DFT results

## YRuZn2 in I4/mmm
optB88-vdW results
E_f: -0.32 eV atom⁻¹

## tetragonal intermetallic WPt2Ni in No. 119
N12 results
atomic volume: 14.0 Å³ per atom

## AlBN2 in Pc, +1.5% uniaxial strain along [001], other dimensions held
rev-vdW-DF2 results
elastic strain energy: 3.669 meV per atom
σ_uniaxial (tensile > 0): 8.644 GPa

## tetragonal strontium cadmium tin silicide (SrCd2SnSi) in No. 107
DFT-PBEsol results
remark: without LO-TO splitting
top zone-centre optical mode: 299 cm⁻¹

## monoclinic Li2PbGeS3Se in No. 8, biaxially strained by +2% in the (010) plane
DFT (LDA) results
atomic volume: 21.0 Å³ per atom

## BaSr2AlO in P4/mmm
SOGGA results
E_f: -1.11 eV atom⁻¹

## orthorhombic intermetallic TiRu2IrAl2 in No. 65
DFT-PBEsol results
E_f: -0.84 eV atom⁻¹

## tetragonal intermetallic Mn5Al in No. 123
DFT (LDA) results
remark: doubtful: it includes the strain energy of another functional's geometry
E_f: 0.26 eV atom⁻¹

## tetragonal ordered Hf1.5Zr0.5ZnIn in No. 107
DFT-PBEsol results
mean density of states in a window of roughly ±0.4 eV centred on E_F: 0.781 states/eV per atom
Voigt–Reuss–Hill shear modulus: 51.75 GPa
modulus of elasticity (Hill average): 134.5 GPa
ω_max(Γ) of the simulation cell: 204.6 cm⁻¹
energy of mixing ΔE_mix (reference states: Zr2ZnIn and Hf2ZnIn, both in space group P4/mmm): -1.450 meV per atom
isotropic Poisson ratio (VRH): 0.299

## cubic intermetallic InZn2Sn in No. 225
DFT-PBEsol results
E_f: 0.14 eV atom⁻¹

## cubic magnesium dioxide
r²SCAN+D3(BJ)-ATM results
static dielectric constant κ: 6.2

## monoclinic AgSeO3 in No. 11, biaxially strained by +4.5% in the (001) plane
HISS results
lowest zone-center optical phonon frequency (negative if imaginary): -324.7 cm⁻¹

## monoclinic ordered Ta0.5Nb0.5W in No. 6
PET-OMAD-S (machine-learned potential) results
E_f: -0.04 eV atom⁻¹

## geikielite (MgTiO3) in R-3, -3% uniaxial strain along [0001]
PET-MAD-S 1.6 (machine-learned potential) results
κ_l,avg (300 K): 13.94 W/mK
κ_L perpendicular to c at 300 K: 14.07 W/mK
c-axis κ_lat at 300 K: 13.68 W/mK
direction-averaged lattice contribution to the thermal conductivity at 300 K with every element isotopically pure: 14.10 W/mK
experiment: unstrained MgTiO3 (R-3): thermal conductivity 6.7 W/(m K) (ceramic, 298 K, 1.7% porosity)

## Rb4HIBr2 in P2/m
N12-SX results
calculated band gap E_g: 4.11 eV

## ThSi2-type barium digermanide
DFT-PBEsol results
atomic volume: 27.1 Å³ per atom
experiment: volume 27.93 Å³/atom (diffraction)